First-principles data

| compound | symmetry | system | experimental value | method | remark | result |
|---|---|---|---|---|---|---|
| vanadium(III) oxybromide | - | 2D slab, strained +4% along both in-plane axes | - | DFT-PBEsol | - | mean distance to the nearest neighbour 2.184 Å; height between the outermost atoms 5.050 Å; shortest distance from V to its first shell of neighbours 2.017 Å; longest distance from V to its first shell of neighbours 2.084 Å |
| Fe2AlO4 spinel | Fd-3m | -0.75% biaxial strain in the (111) plane | - | DFT-PBEsol | - | volume 10.0 Å³ per atom |
| hexagonal ordered W₀.₅Mo₀.₅Te₂ | P-6m2 | at a pressure of 3 GPa | - | rev-vdW-DF2 | - | change in volume -6.164 % |
| ReMoO6 | P4/mmm | - | - | LAK | doubtful: it includes the strain energy of another functional's geometry | formation energy -1.93 eV per atom |
| Zr2AgNi | P4/mmm | - | - | EAM (force field) | doubtful: it relaxed to a cell whose proportions differ from the given one's by over 8% | volume 18.2 Å³ per atom |
| monoclinic HgZnGaBi₂ | P2/m | - | - | DFT-PBE | - | volume 29.0 Å³ per atom |
| tetragonal CoNiSi₄ | P4/mmm | - | - | DFT-r2SCAN | - | density of states within about 0.2 eV of the Fermi level 0.181 states/eV per atom |
| YGaAlN3 | P3m1 | - | - | DFT-PBE | without LO-TO splitting | highest zone-center phonon frequency 643 cm⁻¹ |
| GaAl3S4 | I-42m | at 2.5 GPa | - | DFT-PBEsol | - | lattice constant a 7.157 Å; lattice constant c 5.752 Å; density 3.144 g/cm³; mean distance to the nearest neighbour 2.416 Å; shortest distance from S to its first shell of neighbours 2.259 Å; longest distance from S to its first shell of neighbours 2.282 Å |
| rhombohedral RuCo₂NiSi₄ | R-3m | -3.6% [11-20] uniaxial strain, lateral dimensions fixed | - | DFT-PBEsol | - | density of states within about 0.2 eV of the Fermi level 0.371 states/eV per atom |
| cubic ordered Sc₀.₇₅In₀.₂₅N | Pm-3m | - | - | DFT-PBEsol | - | formation energy -1.72 eV per atom |
| hexagonal AlBNP | P-6m2 | - | - | PBE+D3(BJ) | without LO-TO splitting | highest zone-center phonon frequency 1026 cm⁻¹ |
| tetragonal TaVSe₅ | I4mm | at a pressure of 2 GPa | - | DFT-r2SCAN | - | density of states within about 0.2 eV of the Fermi level 0.604 states/eV per atom |
| hexagonal YGaSn | P-62m | - | - | PET-OMAD-S (machine-learned potential) | - | bulk modulus 63 GPa |
| beta-copper(II) selenide | - | under uniaxial strain of +1.5% in the [001] direction | unstrained CuSe (P63/mmc): volume 19.31 Å³/atom (diffraction) | DFT-r2SCAN | - | volume 19.9 Å³ per atom |
| TiPdSi2 | P21/m | at 6 GPa | - | DFT-PBEsol | - | volume 14.1 Å³ per atom |
| rhombohedral PbMgSeTe | R3m | - | - | DFT-PBEsol | - | hole mass (harmonic mean over directions) 0.371 m_e |
| hexagonal Zn₂Sn₃O₈ | P6₃mc | (0001) biaxial strain, ε = -1% | - | HSE06@PBE | - | theoretical smallest direct gap 3.370 eV |
| cubic Ir₂Hg₂O₇ | Fd-3m | - | - | DFT-PBEsol | doubtful: it includes the strain energy of another functional's geometry | formation energy -0.68 eV per atom |
| tetragonal PbSn₄S₅ | I4/mmm | - | - | PET-OMat-S (machine-learned potential) | - | volume 25.4 Å³ per atom |
| tetragonal ZrMoSiGe | P4/mmm | - | - | BLYP | - | density of states within about 0.2 eV of the Fermi level 0.685 states/eV per atom |
| hexagonal tungsten disulfide | P6₃/mmc | - | band gap 1.4 eV (2H, bulk, indirect) | DFT-HSE06 | - | theoretical band gap 1.37 eV |
| orthorhombic HfV₃S₄O₄ | Cmmm | - | - | DFT-PBE | doubtful | largest spin moment on one atom 1.226 μB |
| rhombohedral Hf₆NbC₄N₃ | R3m | - | - | PET-OMAD-S (machine-learned potential) | - | bulk modulus 247 GPa |